First-principles data

Q: What does r²SCAN give for La$_3$Pt$_2$O$_7$ (I4/mmm)?
A: The cell volume per atom is 14.2 Å^3/atom.

Task: estimate the PBEsol result for Fe4CoNi2 (Fmm2) (+2% biaxial strain in the (001) plane).
Answer: lattice parameter a 2.895 Å, lattice parameter b 3.998 Å, lattice parameter c 26.93 Å, crystallographic density D$_x$ 8.516 g/cc, average nearest-neighbor distance 2.398 Å and min. Co–1NN distance 2.409 Å

Task: estimate the mTASK result for monoclinic CaTiP2O8 (C2/m).
Answer: strong-absorption edge at α = 10 × 10⁴ cm⁻¹ 4.197 eV, reflectance at 589 nm 7.864 %, index of refraction n for 589 nm light 1.779, optical constant k at λ = 589 nm 0.000, index of refraction n for 193 nm light 1.747 and optical constant k at λ = 193 nm 0.487

Task: estimate the r²SCAN+rVV10 result for Sn$_3$O$_4$ (tritin tetraoxide) (P2$_1$/c) (+0.75% [001] uniaxial strain).
Answer: maximum first-shell bond length around oxygen 2.116 Å and mean transverse normal strain -0.303 %

Q: What does PBEsol give for V$_2$WRe$_2$ (R-3m) (remark: without LO-TO splitting)?
A: The maximum zone-center phonon frequency (no LO-TO splitting) is 295 cm-1.

Q: What does r²SCAN50 give for C40 CrSi2 (P6222) (-1% uniaxial strain along [11-20])?
A: The computed lowest direct bandgap is 4.443 eV.
Experimentally, unstrained CrSi2 (P6222) has a smallest direct gap of 0.67 eV (optical absorption).

Task: estimate the HSE06 result for InB3N4 (R3m).
Answer: computed lowest direct bandgap 1.096 eV

Task: estimate the HSE06 result for Ge$_2$SiC (R3m).
Answer: computed band-gap energy 0.00 eV

Q: What does N12 give for FePt$_2$Ag (P4/mmm)?
A: The orbital magnetic moment of the most magnetic element is 0.058 μ_B.

Task: estimate the r²SCAN+rVV10 result for CoNiCuAl (P4mm).
Answer: density of states within about 0.2 eV of the Fermi energy 0.655 states/eV per atom, mean magnitude of the group velocity on the Fermi surface 3.196 10⁵ m/s, spin polarisation in the vicinity of the Fermi level -44.02 % and maximum spin magnetic moment on a single atom 1.856 μ_B

Q: What does MACE-MPA-0 (machine-learned potential) give for Pt$_7$In (Fm-3m) (remark: without LO-TO splitting)?
A: The maximum zone-center phonon frequency (no LO-TO splitting) is 184 cm-1.

Q: What does rev-vdW-DF2 give for MnFe (P6mm) (remark: doubtful: it includes the strain energy of another functional's geometry)?
A: The ΔE$_f$ is 0.48 eV/atom.

Q: What does optPBE-vdW give for Zn$_3$V$_2$O$_8$ (trizinc divanadate) (R-3m) ((0001) biaxial strain, ε = -1%)?
A: The computed lowest direct bandgap is 2.972 eV.
Measurements on unstrained Zn3V2O8 (Cmce) find a band gap of 2.96 eV (powder, UV-vis absorption edge with integrating sphere).

Q: What does HSE06 give for Zn$_2$SbNi$_3$O$_8$ (R-3m) (remark: not the ground state)?
A: The cell volume per atom is 10.7 Å^3/atom.

Task: estimate the LDA result for Ba$_3$CaO$_4$ (Cmmm) (remark: doubtful: it includes the strain energy of another functional's geometry).
Answer: ΔE$_f$ -2.85 eV/atom

Q: What does PBEsol+DMFT give for Ni$_2$In$_3$ (P-3m1)?
A: The largest long-lived d-shell local moment in the paramagnetic state is 0.046 μ_B, the largest instantaneous d-shell magnetic moment is 0.954 μ_B and the mass enhancement m*/m is 1.215.

Q: What does mBEEF give for Ti$_2$WS$_4$Se$_2$ (Cm) (remark: doubtful: it includes the strain energy of another functional's geometry)?
A: The ΔE$_f$ is -0.96 eV/atom.

Q: What does PBEsol give for chalcopyrite copper aluminium ditelluride ((001) biaxial strain, ε = -3%)?
A: The directionally averaged hole effective mass (harmonic mean) is 0.234 m_0, the strain energy is 11.54 meV per atom and the mean biaxial stress (tension positive) is -2.329 GPa.

Task: estimate the PBEsol result for TaW$_2$Ti$_4$Cu$_2$ (C2/m).
Answer: computed band-gap energy 0.00 eV

Task: estimate the PBEsol result for Sc$_3$Co$_2$Ga (P4/mmm) (spin polarisation off).
Answer: cell volume per atom 15.8 Å^3/atom

Q: What does HSE06 give for theta-Al2O3 (C2/m) (+1.2% uniaxial strain along [100])?
A: The cell volume per atom is 9.4 Å^3/atom.
As measured, unstrained Al2O3 (C2/m) has a volume of 9.37 Å³/atom (diffraction).

Task: estimate the MACE-MPA-0 (machine-learned potential) result for Ti$_3$MnPt$_{12}$ (Im-3m).
Answer: bulk modulus B 244 GPa

Q: What does r²SCAN give for Y3Sc3Ga2N8 (R3m)?
A: The CBM effective mass is 0.37 m_0.

Q: What does HISS give for BaSrZnLaTe$_4$ (P2/m)?
A: The cell volume per atom is 35.3 Å^3/atom.

Task: estimate the AM05+SOC result for MnHg$_3$Se$_4$ (P-43m) ((111) biaxial strain, ε = +0.5%).
Answer: density of states within about 0.2 eV of the Fermi energy 0.051 states/eV per atom, maximum spin magnetic moment on a single atom 4.135 μ_B and highest atom-resolved orbital moment m$_L$ in absolute value 0.013 μ_B

Q: What does r²SCAN+D3(BJ) give for O1-nickel(IV) oxide?
A: The directionally averaged hole effective mass (harmonic mean) is 3.393 m_0.

Q: What does r²SCAN give for Mg$_2$AgAlTe$_4$ (I-42m)?
A: The elastic stiffness coefficient c$_{33}$ is 53.38 GPa, the elastic stiffness coefficient c$_{44}$ is 20.82 GPa, the Poisson's ratio (Hill) is 0.337, the longitudinal wave velocity of the polycrystalline aggregate is 3.725 km s⁻¹, the transverse sound velocity v$_t$ of the polycrystalline aggregate is 1.847 km s⁻¹ and the Debye temperature from elastic wave velocities is 194.0 K.

Q: What does rSCAN give for Hf$_4$IrRh$_3$As$_4$ (P-43m)?
A: The CBM effective mass is 0.15 m_0.

Q: What does GLLB-SC give for Al4ZrGeS10 (Amm2)?
A: The directionally averaged hole effective mass (harmonic mean) is 0.586 m_0.

Task: estimate the PBEsol result for Ni$_2$B (dinickel boride) (I4/mcm).
Answer: ΔE$_f$ -0.35 eV/atom
In the lab, Ni2B (I4/mcm) shows a formation enthalpy of -63.8 kJ/mol (tetragonal, 298 K).

Task: estimate the MS-B86bl result for Hf$_2$ZrCr$_3$N$_6$ (P-62m).
Answer: computed band-gap energy 0.00 eV

Q: What does PET-OMat-S (machine-learned potential) give for Ta$_2$P$_3$ (C2/m)?
A: The ΔE$_f$ is -0.58 eV/atom.